With r2SCAN+D3(BJ), we obtain for GeSSe (space group P3m1) an elastic modulus C33 of 32.55 GPa and an elastic modulus C44 of 9.92 GPa. With optB88-vdW, we obtain for platinum disulfide (PtS2) (space group P-3m1) (remark: doubtful: it relaxed to a cell whose proportions differ from the given one's by over 8%) an elastic modulus C33 of 29.81 GPa and an elastic modulus C44 of 24.82 GPa. With r²SCAN, we obtain for ordered Ti0.5Zr0.5C (space group P4/mmm) an elastic modulus C33 of 492.9 GPa, an elastic modulus C44 of 172.4 GPa, a Hill-averaged Poisson ratio of 0.203, an isotropic aggregate V_P of 9.042 km s⁻¹, an isotropic aggregate V_S of 5.519 km s⁻¹ and an elastic-constant Debye temperature T_D of 798.9 K. With GGA-PBE, we obtain for Cu2ZnZrS4 (space group I-4) an elastic modulus C33 of 93.06 GPa and an elastic modulus C44 of 23.44 GPa. Calculations on Ga4P2AsSb (space group P-42m) with GGA-PBEsol yield an elastic modulus C33 of 111.4 GPa, an elastic modulus C44 of 53.35 GPa, a Hill-averaged Poisson ratio of 0.247, an empirically predicted hardness H_V of 6.501 GPa, an isotropic aggregate V_P of 5.102 km s⁻¹ and an isotropic aggregate V_S of 2.959 km s⁻¹. Calculations on trigonal Te (space group P3221) with r²SCAN yield an elastic modulus C33 of 61.97 GPa, an elastic modulus C44 of 24.94 GPa, a Hill-averaged Poisson ratio of 0.219, an isotropic aggregate V_P of 2.362 km s⁻¹, an isotropic aggregate V_S of 1.417 km s⁻¹ and an elastic-constant Debye temperature T_D of 141.7 K. In experiments on it, the C33 is 72.2 GPa (trigonal, adiabatic), the C44 is 31.4 GPa (trigonal, single crystal), the Poisson's ratio is 0.33 (hexagonal), the longitudinal speed of sound is 2610 m/s, the transverse speed of sound is 1.41 km/s (polycrystal, 98% dense, ultrasonic pulse-echo) and the Debye temperature is 153 K (trigonal). Calculations on Al3Sb2As (space group P3m1) with GGA-PBE yield an elastic modulus C33 of 108.8 GPa, an elastic modulus C44 of 27.78 GPa, a Hill-averaged Poisson ratio of 0.256, an empirically predicted hardness H_V of 4.721 GPa, an isotropic aggregate V_P of 4.910 km s⁻¹ and an isotropic aggregate V_S of 2.813 km s⁻¹. With GGA-PBEsol, we obtain for Zn2STe (space group P3m1) an elastic modulus C33 of 122.1 GPa, an elastic modulus C44 of 21.70 GPa, a Hill-averaged Poisson ratio of 0.305, an isotropic aggregate V_P of 4.316 km s⁻¹, an isotropic aggregate V_S of 2.287 km s⁻¹ and an elastic-constant Debye temperature T_D of 265.9 K. Calculations on SnSi13 (space group R3) (on the lattice of GeSi13) with r²SCAN yield an elastic modulus C33 of 210.1 GPa, an elastic modulus C44 of 59.11 GPa, a Hill-averaged Poisson ratio of 0.242, an isotropic aggregate V_P of 8.239 km s⁻¹, an isotropic aggregate V_S of 4.806 km s⁻¹ and an elastic-constant Debye temperature T_D of 581.5 K. Calculations on Pb2SSe (space group R-3m) with vdW-DF-cx yield an elastic modulus C33 of 78.11 GPa, an elastic modulus C44 of 48.53 GPa, a Hill-averaged Poisson ratio of 0.264, an isotropic aggregate V_P of 3.487 km s⁻¹, an isotropic aggregate V_S of 1.974 km s⁻¹ and an elastic-constant Debye temperature T_D of 215.4 K. With r2SCAN+rVV10, we obtain for Al3NP2 (space group P3m1) an elastic modulus C33 of 255.3 GPa, an elastic modulus C44 of 49.02 GPa, a Hill-averaged Poisson ratio of 0.284, an empirically predicted hardness H_V of 8.338 GPa, an isotropic aggregate V_P of 8.409 km s⁻¹ and an isotropic aggregate V_S of 4.617 km s⁻¹. Calculations on wurtzite aluminum arsenide (space group P6_3mc) with GGA-PBE yield an elastic modulus C33 of 141.6 GPa, an elastic modulus C44 of 32.45 GPa, a Hill-averaged Poisson ratio of 0.254, an empirically predicted hardness H_V of 5.932 GPa, an isotropic aggregate V_P of 5.763 km s⁻¹ and an isotropic aggregate V_S of 3.310 km s⁻¹. As measured, AlAs (F-43m) has a longitudinal speed of sound of 5.7 km/s (approximate, derived from GaAs/AlAs superlattice line frequencies with elastic model, along growth axis, Raman folded acoustic phonons). As measured, AlAs (zincblende, F-43m) has a Poisson's ratio of 0.3 and a Vickers hardness of 5 GPa. With r²SCAN, we obtain for BaTaPO2 (space group P4/mmm) an elastic modulus C33 of 273.2 GPa, an elastic modulus C44 of 63.51 GPa, a Hill-averaged Poisson ratio of 0.249, an isotropic aggregate V_P of 5.928 km s⁻¹, an isotropic aggregate V_S of 3.425 km s⁻¹ and an elastic-constant Debye temperature T_D of 438.6 K. Calculations on RbAu3Se2 (space group P-3m1) with PBEsol+D3(BJ) yield an elastic modulus C33 of 30.89 GPa, an elastic modulus C44 of 21.37 GPa, a Hill-averaged Poisson ratio of 0.301, an isotropic aggregate V_P of 2.246 km s⁻¹, an isotropic aggregate V_S of 1.198 km s⁻¹ and an elastic-constant Debye temperature T_D of 136.4 K. Calculations on cadmoselite (cadmium selenide) with r2SCAN+rVV10 yield an elastic modulus C33 of 84.12 GPa, an elastic modulus C44 of 12.03 GPa, a Hill-averaged Poisson ratio of 0.382, an isotropic aggregate V_P of 3.616 km s⁻¹, an isotropic aggregate V_S of 1.583 km s⁻¹ and an elastic-constant Debye temperature T_D of 174.1 K. When CdSe (P63mc) is measured, the C33 is 84.51 GPa (single crystal, 300 K), the C44 is 13.4 GPa (hexagonal, single crystal, 298 K), the Poisson's ratio is 0.37, the longitudinal speed of sound is 3.86 km/s (300 K), the transverse speed of sound is 1.54 km/s (single crystal, 300 K, piezoelectrically active shear mode) and the Debye temperature is 181 K. With GGA-PBEsol, we obtain for Cs2Pt (space group P63/mmc) an elastic modulus C33 of 21.03 GPa, an elastic modulus C44 of 11.37 GPa, a Hill-averaged Poisson ratio of 0.330, an isotropic aggregate V_P of 1.964 km s⁻¹, an isotropic aggregate V_S of 0.988 km s⁻¹ and an elastic-constant Debye temperature T_D of 100.4 K.